- rhombohedral CaLuHf₂N₄ (0001) in R-3m, rhombohedral: r²SCAN work function 3.3 eV
- SrBi2O6 in P-31m: r2SCAN+rVV10 volume 16 Å³ per atom [expt.: volume 15.77 Å³/atom (diffraction)]
- Zr3Os4Al in R-3m, (10-10) surface: r²SCAN surface energy 2.8 J/m²
- hexagonal Y₃InCN in P6₃mc, hexagonal, spin-orbit: if heavy: isotropic Eliashberg theory in r2SCAN superconducting temperature by isotropic Eliashberg theory 0.2 K
- cubic MnTaTe in F-43m, cubic: r2SCAN+rVV10 density 11.62 g/cm³, energy above competing phases 369 meV/atom, cohesive energy 4.78 eV/atom
- monoclinic Mg₄NiO₅ in C2/m, monoclinic: r2SCAN+U shear modulus 130 GPa, Young's modulus 312 GPa
- Cd2Te3Br4 in P-3m1: r2SCAN+D4 shear modulus 10 GPa, Young's modulus 25 GPa
- Sr2LaCu3O7 in Pmmm: r²SCAN bulk modulus 133 GPa
- Ag3CuSi2Te6 in P1, (101) surface: r2SCAN+rVV10 (remark: may be polar) surface energy 0.4 J/m²
- orthorhombic Ca₂SnO₄ in Pbam, orthorhombic: r²SCAN net moment 0.0 μB per atom
- Cu4ZnV2O8 in P-4: r2SCAN+U net moment 0.0 μB per atom
- orthorhombic CsRbMgCd₂Te₄ in Pbam, orthorhombic: r2SCAN+rVV10 energy of formation -1.0 eV per atom